Simulation summary

orthorhombic dimolybdenum carbide (010), 9.1-Å-thick slab by PBE -> calculated bandgap energy 0.00 eV; vs observed: bulk Mo2C (Pbcn): band gap 0 eV (a metal, no gap)
cesium hexafluoroplatinate(IV) (No. 225) by HSEsol -> calculated bandgap energy 4.94 eV
HfTiN2 (No. 187) by rSCAN -> calculated bandgap energy 0.00 eV
chalcopyrite copper gallium disulfide (No. 122) by GLLB-SC -> calculated bandgap energy 2.18 eV; vs observed: band gap 2.43 eV (chalcopyrite)
InGaSb2 (No. 156) by PBE+D4 -> calculated bandgap energy 0.00 eV; vs observed: Ga0.5In0.5Sb (alloy, F-43m): band gap 0.34 eV
GaAlPAs (No. 156) by PBEsol -> calculated bandgap energy 1.08 eV
Si3CSn2 (010) (No. 44), 5.9-Å-thick slab by vdW-DF-cx -> calculated bandgap energy 0.00 eV
La2PI2 (No. 164) by LDA (VWN) -> calculated bandgap energy 0.00 eV
Ti2GeSi3 (No. 5) by vdW-DF-C09 -> calculated bandgap energy 0.00 eV
clinopyroxene MgGeO3 (C2/c), (001) surface, 10.2 Å film by HSE06@PBE -> calculated bandgap energy 4.41 eV; vs observed: bulk MgGeO3 (Pbca): optical gap 5.68 eV (polycrystal, 295 K, diffuse reflectance)
Ga3AlN4 (11-20) (No. 156), 6.4-Å-thick slab by PBE -> calculated bandgap energy 1.92 eV; vs observed: Al0.25Ga0.75N (alloy): optical gap 4.2 eV (film, nanostructure, 10 K, approximate absorption edge, waveguide layer in GaN quantum dot heterostructure, photoluminescence excitation)
TiGe2O6 (001) (No. 5), 5.9-Å-thick slab by HSE06 -> calculated bandgap energy 4.43 eV